{"formula": "AlYAg2", "sg": "Fm-3m", "xc": "PET-OMAD-S (machine-learned potential)", "bulk modulus [GPa]": 87}
{"formula": "MnPd2Al4", "sg": "R-3m", "xc": "hybrid DFT (HSE06)", "remark": "doubtful: it includes the strain energy of another functional's geometry", "formation energy [eV per atom]": -0.66}
{"formula": "Be3Cd3SeTe5", "sg": "P3m1", "xc": "DFT-PBEsol", "elastic Debye temperature [K]": 217.9}
{"formula": "θ-Al2O3", "sg": "C2/m", "case": "+2.4% uniaxial strain along [100]", "xc": "hybrid DFT (HSE06)", "calculated smallest direct gap [eV]": 6.765, "energy relative to the unstrained cell [meV/atom]": 3.388, "uniaxial stress, positive in tension [GPa]": 5.049, "expt.": "unstrained Al2O3 (hR10, R-3c): band gap 8.7 eV (ceramic, >99% purity)"}
{"formula": "orpiment (As2S3)", "xc": "rev-vdW-DF2", "volume [Å³ per atom]": 23.0, "expt.": "volume 23.14 Å³/atom (diffraction)"}
{"formula": "As2Se3", "case": "free-standing 2D crystal, +2.4% biaxial strain in its plane", "xc": "DFT-PBEsol", "remark": "without LO-TO splitting", "highest zone-center phonon [cm⁻¹]": 257}
{"formula": "WAs", "sg": "I4_1md", "case": "on the lattice of WP", "xc": "DFT (r2SCAN)", "calculated band gap [eV]": 0.00}
{"formula": "Ag3TeSe4", "sg": "Cmmm", "case": "-0.5% uniaxial strain along [001]", "xc": "DFT-PBEsol", "energy relative to the unstrained cell [meV/atom]": 0.086, "uniaxial stress, positive in tension [GPa]": -0.263}
{"formula": "La6SnPb2", "sg": "Amm2", "xc": "DFT-PBEsol", "volume [Å³ per atom]": 32.5}
{"formula": "PdNi2Si2", "sg": "I4/mmm", "case": "at 4 GPa", "xc": "DFT (r2SCAN)", "lattice constant a [Å]": 3.558, "lattice constant c [Å]": 10.02, "density [g/cm³]": 7.334, "mean distance to the nearest neighbour [Å]": 2.351, "shortest distance from Si to its first shell of neighbours [Å]": 2.250, "longest distance from Si to its first shell of neighbours [Å]": 2.253}
{"formula": "Cd3HgZn4S8", "sg": "R3m", "xc": "PET-OMat-S (machine-learned potential)", "formation energy [eV per atom]": -0.63}
{"formula": "Ta", "sg": "Im-3m", "case": "-0.5% biaxial strain in the (111) plane", "xc": "DFT (r2SCAN)", "density of states within about 0.2 eV of the Fermi level [states/eV per atom]": 1.273, "mean Fermi velocity [10⁵ m/s]": 6.163, "energy relative to the unstrained cell [meV/atom]": 0.755, "mean in-plane stress, positive in tension [GPa]": -1.463}
{"formula": "AgCuZn4", "sg": "C2/m", "xc": "PET-OMAD-S (machine-learned potential)", "remark": "doubtful: it relaxed to a cell whose proportions differ from the given one's by over 8%", "volume [Å³ per atom]": 13.7}
{"formula": "Mg2Pt9Ru", "sg": "P4/mmm", "xc": "MS-B86bl", "density of states within about 0.4 eV of the Fermi level [states/eV per atom]": 0.901}
{"formula": "SnGa4S7", "sg": "Pc", "xc": "DFT-PBEsol", "volume [Å³ per atom]": 22.7, "expt.": "volume 22.91 Å³/atom (293 K, diffraction)"}
{"formula": "PaAsSe", "sg": "P4/nmm", "xc": "AM05", "remark": "doubtful", "formation energy [eV per atom]": -1.14}
{"formula": "Ag2Cu2TiS4", "sg": "I-42m", "xc": "DFT (LDA)", "volume [Å³ per atom]": 18.4}
{"formula": "GeOTe", "sg": "P2_1/m", "xc": "rev-vdW-DF2", "volume [Å³ per atom]": 21.9}
{"formula": "CoPtAl2", "sg": "P1", "xc": "DFT-PBEsol", "density [g/cm³]": 9.687, "mean distance to the nearest neighbour [Å]": 2.437, "lattice constant a [Å]": 6.656, "lattice constant b [Å]": 6.667, "lattice constant c [Å]": 6.696}
{"formula": "Sc2TaNbO8", "sg": "P2", "xc": "DFT-PBEsol", "formation energy [eV per atom]": -3.21}
{"formula": "PbSe2", "sg": "Pbcn", "xc": "SevenNet-0 (machine-learned potential)", "remark": "doubtful", "formation energy [eV per atom]": -0.33}
{"formula": "Cd2AsN3", "sg": "Cmc2_1", "xc": "DFT (LDA)", "electron effective mass [electron masses]": 0.12}
{"formula": "Pt3CoGe4", "sg": "Pm", "xc": "DFT (r2SCAN)", "formation energy [eV per atom]": -0.39}
{"formula": "IrPd3", "sg": "Pm-3m", "xc": "WC", "density of states within about 0.2 eV of the Fermi level [states/eV per atom]": 1.426}